First-principles data

1. ZrTiGeSi₃ in C2, +1% isotropic strain within the (001) plane: SevenNet-0 (machine-learned potential) volume 16 Å³/atom
2. gamma-TiCu: PBEsol density of states within about 0.2 eV of the Fermi level 0.602 states/eV per atom, mean Fermi velocity 3.928 10⁵ m/s, melting point 1201 K [expt.: melting point = 1258 K]